{"formula": "A15 vanadium-gallium", "sg": "Pm-3n", "case": "(001) plane strained biaxially by +3%", "xc": "AM05", "average volume per atom [Å³ per atom]": 13.7}
{"formula": "MgK2ZnF6", "sg": "Fm-3m", "xc": "DD-PBE0", "calculated E_gap [eV]": 11.76}
{"formula": "LiNbO3-type magnesium titanium trioxide", "case": "(10-10) plane strained biaxially by +2%", "xc": "DFT-LDA", "average volume per atom [Å³ per atom]": 10.2, "observed": "unstrained MgTiO3 (R-3): volume 10.26 Å³/atom (diffraction)"}
{"formula": "LaZnGaAl2", "sg": "Imm2", "xc": "DFT (PBEsol)", "remark": "without LO-TO splitting", "highest phonon wavenumber at q = 0 (without LO–TO splitting) [cm^-1]": 347}
{"formula": "Pb2Sn2Se2STe", "sg": "Cm", "case": "+3% biaxial (001) strain at constant perpendicular cell length", "xc": "r2SCAN meta-GGA", "remark": "doubtful: the cells may differ in a second way, such as a distortion that only some of them made, so their differences needn't come from the stated change", "frequency of the lowest Γ-point optical mode (negative values denote imaginary frequencies) [cm^-1]": 21.81}
{"formula": "Sr4ZnTl", "sg": "P4/mmm", "xc": "SG4", "D(E) averaged from about 0.2 eV below to about 0.2 eV above E_F [states/eV per atom]": 0.786}
{"formula": "CdTiSeO6", "sg": "P312", "xc": "B1WC", "calculated E_g (direct) [eV]": 3.515}
{"formula": "In4PSb3", "sg": "R3m", "xc": "PET-OMAD-S (machine-learned potential)", "remark": "without LO-TO splitting", "highest phonon wavenumber at q = 0 (without LO–TO splitting) [cm^-1]": 294}
{"formula": "Ba3Se2Te", "sg": "P-3m1", "xc": "DFT (PBEsol)", "remark": "without LO-TO splitting", "highest phonon wavenumber at q = 0 (without LO–TO splitting) [cm^-1]": 147}
{"formula": "barium gallate", "sg": "P21", "case": "lattice fixed to that of SrGa2O4", "xc": "r²SCAN+D4", "calculated E_gap [eV]": 4.07}
{"formula": "W2OF8", "sg": "C2/m", "case": "+3.6% biaxial strain in the (001) plane, other dimensions held", "xc": "r²SCAN+rVV10", "remark": "without LO-TO splitting", "highest phonon wavenumber at q = 0 (without LO–TO splitting) [cm^-1]": 851}
{"formula": "Al3Pt", "sg": "Pm-3m", "xc": "r²SCAN+rVV10", "D(E) averaged from about 0.2 eV below to about 0.2 eV above E_F [states/eV per atom]": 0.424, "mean Fermi velocity ⟨v_F⟩ [10⁵ m/s]": 6.786}